First-principles data

Compound & Symmetry & Functional & Remark & Result & measured \\
\hline
Fe4O5 & Cmcm & optB86b-vdW & - & net magnetic moment μ 0.46 Bohr magnetons per atom & - \\
Ba2SmInSe5 & Cmc2_1 & revTPSS & - & heat of formation -1.74 eV atom⁻¹ & - \\
K2ZnSn2Se6 & P4/ncc & SCAN & - & heat of formation -0.81 eV atom⁻¹ & - \\
chalcopyrite ZnSnP2 & - & revPBE+D3 & - & shear modulus of a randomly oriented polycrystal 39.8 GPa; aggregate Young's modulus 101 GPa; polycrystalline Poisson's ratio ν 0.274; elastic tensor component C11 108 GPa; elastic tensor component C12 57.8 GPa; elastic tensor component C13 57.5 GPa & - \\
RbClO3 & R3m & rev-vdW-DF2 & - & heat of formation -0.84 eV atom⁻¹ & formation enthalpy = -392.4 kJ/mol (298 K) \\
Na2Ti3O7 & P2_1/m & RPBE & without LO-TO splitting & top zone-centre optical mode 853 1/cm & - \\
layered Cs3Sb2I9 & - & vdW-DF2 & - & heat of formation -0.95 eV atom⁻¹ & - \\
β-MnS & F-43m & rVV10 & - & unit-cell edge length a 5.473 Å & a = 5.611 Å (zincblende) \\
corundum-type V2O3 & - & optB86b-vdW & - & volume per atom 9.7 Å³/atom & volume = 9.91 Å³/atom (diffraction) \\
K2Sn2S5 & C2/c & MS2 & - & volume per atom 27.1 Å³/atom & - \\
ZnBr2 & I4_1/acd & optB86b-vdW & - & volume per atom 28.8 Å³/atom & volume = 29.42 Å³/atom (diffraction) \\
Hf2InC MAX phase & - & optB86b-vdW & - & heat of formation -0.76 eV atom⁻¹ & - \\